## ZrTa4C5 (C2/m), Mo incorporated on the Ta sublattice (Mo(Ta)) (site 2 of 2), 1 in every 12 substituted
SevenNet-l3i5 (machine-learned potential) results
substitution energy: 1.33 eV

## Al2Cu (P-3m1), Sn incorporated on the Al sublattice (Sn(Al)), 1 in every 18 substituted
DFT (LDA) results
remark: doubtful: it includes the strain energy of another functional's geometry
substitution energy: 0.70 eV

## Ga2AlN3 (P3m1), (11-20) surface, 9.5 Å film
DFT-PBEsol results
electron affinity: 3.89 eV

## CoNi2Ge6 (Immm)
MACE-MPA-0 (machine-learned potential) results
bulk modulus: 120 GPa

## InAlPAs (P3m1), (11-20) slab, thickness t = 4.1 Å
WC results
ionization energy: 5.65 eV

## Al2NP (Pmn21)
DFT (LDA) results
volume: 14.2 Å³/atom

## Cu8O3S (P-42m), neutral antisite S on the Cu sublattice (S(Cu)) (next to 2 O), 24-atom simulation cell
DFT-PBEsol results
calculated widest gap near the Fermi level: 0.756 eV
calculated gap between filled and empty levels: 0.000 eV

## V2Cl3Br3, S incorporated on the Cl sublattice (S(Cl)) in a sheet, with 8.33% sulfur
DFT-r2SCAN results
remark: doubtful: the cells may differ in a second way, such as a distortion that only some of them made, so their differences needn't come from the stated change
electron affinity: 5.88 eV

## NbW2 (P-3m1), (10-10) slab, thickness t = 11.7 Å
PET-OMat-S (machine-learned potential) results
surface energy: 3.27 J/m2

## PtCuSn2 (Pnnm)
PET-OMat-S (machine-learned potential) results
bulk modulus: 108 GPa

## AgPb, slab model of the (110) surface, ~13 Å thick, outermost Ag replaced by Li
DFT-PBE results
work function: 3.57 eV

## baddeleyite-type TaNO, (001) slab, thickness t = 5.2 Å
HSE06@PBE results
calculated smallest direct gap: 3.119 eV
experiment: bulk TaNO (P21/c): smallest direct gap = 2.67 eV (powder, optical)

## HfTiSi4 (F222), neutral Hf vacancy, 36-atom cell
DFT-r2SCAN results
density of states within about 0.4 eV of the Fermi level: 0.385 states/eV per atom

## In3As2Sb (P3m1)
PBE+D3 results
calculated band gap: 0.00 eV

## W2S3Se (Cm), atomically thin sheet, number of layers: 3
PBE+D3(BJ) results
remark: doubtful
mean electron mass: 0.50 m_e

## InAl2P3 (Imm2), (010) slab, thickness t = 5.9 Å
PBE+D3(BJ) results
calculated smallest direct gap: 0.718 eV